Calculated properties

formula; space group; system; theory; remark; result; lab value
Y3Ir2Au; P4/mmm; -; BLYP; -; average DOS within approximately ±0.2 eV of the Fermi level 0.658 states/eV per atom; -
CsRb2TcO4; I-4, #82; -; DFT-r2SCAN; -; computed bandgap energy 1.23 eV; -
Sr2Cr2OS2F2; I4/mmm; at 12 GPa; DFT-r2SCAN; -; "unit-cell parameter a 3.969 Å; c lattice constant 16.59 Å; ρ 5.051 g/cm^3; mean nearest-neighbor separation 2.295 Å; average distance from the S site to its 4 nearest neighbors 2.563 Å"; -
Sc2ZrIn; Pmm2, #25; -; DFT-PBEsol; -; "VRH Poisson's ratio 0.270; vL (polycrystal) 4.888 km/s; transverse wave speed cT in a polycrystalline solid 2.744 km/s; Debye characteristic temperature from elastic data 323.1 K"; -
BaTlSb; Cmc2_1, #36; -; DFT-r2SCAN; -; static dielectric constant ε0 16.6; -
ordered Hf0.75Zr0.25C; P-6m2, #187; -; DFT-PBEsol; -; average DOS within approximately ±0.2 eV of the Fermi level 0.133 states/eV per atom; -
W3Rh; Immm, #71; -; PET-OMat-S (machine-learned potential); without LO-TO splitting; maximum zone-center phonon frequency (no LO-TO splitting) 207 cm-1; -
Ba2NiCu; R3m; on the lattice of Ba2PtCu; DFT-r2SCAN; -; "average DOS within approximately ±0.2 eV of the Fermi level 0.890 states/eV per atom; mean Fermi speed 3.249 10⁵ m/s; Drude ħω_p (rms average over x, y and z) 3.157 eV; bare in-plane plasma frequency ωp,ab 3.250 eV; intraband plasma energy for polarisation parallel to the c axis 2.962 eV; ρ × λ (directional average) 18.98 10⁻¹⁶ Ω m²"; -
B19 MoIr; Pmma, #51; -1% biaxial strain in the (001) plane; DFT-PBEsol; -; cell volume per atom 14.3 Å³/atom; unstrained MoIr (Pmma): volume 14.64 Å³/atom (diffraction)
SO2; P21; at 6 GPa; HSE06+D3; -; computed minimum direct band gap 4.035 eV; -
CsKLi2ZrTe4; P2, #3; -; DFT-r2SCAN; -; cell volume per atom 37.3 Å³/atom; -
YSbO3; R3m; -; PET-OMat-S (machine-learned potential); -; cell volume per atom 18.2 Å³/atom; -
Hg4SSe2Te; P3m1; -; DFT-PBEsol; without LO-TO splitting; maximum zone-center phonon frequency (no LO-TO splitting) 247 cm-1; -
GaAl2N3; Imm2; on the lattice of ScAl2N3; DFT-PBEsol; without LO-TO splitting; maximum zone-center phonon frequency (no LO-TO splitting) 634 cm-1; -
BaLa2SnO6; R3, #146; -1.5% uniaxial strain along [0001]; r2SCAN+SOC; -; cell volume per atom 16.8 Å³/atom; -
PbTe; P6_3/mmc, #194; +1.6% uniaxial strain along [11-20]; GFN1-xTB (tight binding); without LO-TO splitting; maximum zone-center phonon frequency (no LO-TO splitting) 161 cm-1; unstrained PbTe (Fm-3m): highest zone-centre phonon 31.7 cm⁻¹ (a transverse optical mode, at 300 K)